Simulation summary

orthorhombic Ce3Ni2Sn7 (Cmmm)
functional: r2SCAN meta-GGA
average volume per atom: 24.1 A^3/atom
experiment: volume 23.71 Å³/atom (diffraction)

CdI2-type VTe2
functional: vdW-DF-cx
average volume per atom: 24.1 A^3/atom
experiment: VTe2 (C2/m): volume 24.47 Å³/atom (diffraction)

cubic Al4Sb3As (P-43m)
functional: HSE06+D3
average volume per atom: 26.6 A^3/atom

tetragonal CaLaAlO4 (I4mm)
functional: r2SCAN meta-GGA
average volume per atom: 12.1 A^3/atom

Ti5Fe4Cu (P4/mmm)
functional: r2SCAN meta-GGA
average volume per atom: 13.3 A^3/atom

tetragonal Cd2Tl5 (I4/mmm)
functional: r2SCAN+rVV10
average volume per atom: 26.8 A^3/atom

CaF2-type NiSi2
functional: r2SCAN meta-GGA
average volume per atom: 13.0 A^3/atom
experiment: volume 13.17 Å³/atom (diffraction)

orthorhombic Zr2CdSn3 (Pmma), NM calculation
functional: r2SCAN meta-GGA
average volume per atom: 22.6 A^3/atom

tetragonal Be15Sn16BP32 (P-4)
functional: r2SCAN meta-GGA
average volume per atom: 19.7 A^3/atom

rhombohedral CaTi(BO3)2 (R-3)
functional: r2SCAN meta-GGA
average volume per atom: 10.4 A^3/atom

mitrofanovite Pt3Te4 (R-3m)
functional: r2SCAN+rVV10
average volume per atom: 23.7 A^3/atom
experiment: volume 23.21 Å³/atom (diffraction)

hexagonal Cr4ZnGaC2 (P-6m2)
functional: r2SCAN meta-GGA
average volume per atom: 11.9 A^3/atom

tetragonal Fe2GeSi (P4/mmm)
functional: DFT (PBEsol)
average volume per atom: 10.9 A^3/atom

pyrochlore Y2Pt2O7
functional: r2SCAN+rVV10
average volume per atom: 11.9 A^3/atom

orthorhombic CuPdS2 (Pmna)
functional: r2SCAN meta-GGA
average volume per atom: 18.4 A^3/atom

hexagonal InMo3S3 (P63/m)
functional: r2SCAN+rVV10
average volume per atom: 20.0 A^3/atom

orthorhombic VMo2O6 (Pmn21)
functional: r2SCAN+U
average volume per atom: 11.0 A^3/atom

hexagonal Ba4Cu (P63/mmc)
functional: vdW-DF3-opt2
average volume per atom: 48.9 A^3/atom

BaAg2GeS4 (I-42m)
functional: r2SCAN meta-GGA
average volume per atom: 23.7 A^3/atom
experiment: volume 23.36 Å³/atom (diffraction)

hexagonal LaMgAl4 (P6/mmm)
functional: r2SCAN meta-GGA
average volume per atom: 21.3 A^3/atom

monoclinic InGa3O6 (Cm)
functional: HSE06 hybrid DFT
average volume per atom: 11.4 A^3/atom

orthorhombic Dy3SiS2 (Immm)
functional: r2SCAN meta-GGA
average volume per atom: 22.4 A^3/atom

orthorhombic Ti2ZnGa3 (Cmmm)
functional: r2SCAN meta-GGA
average volume per atom: 15.2 A^3/atom

orthorhombic Ba3Ag4Sn4 (Immm)
functional: r2SCAN+rVV10
average volume per atom: 29.5 A^3/atom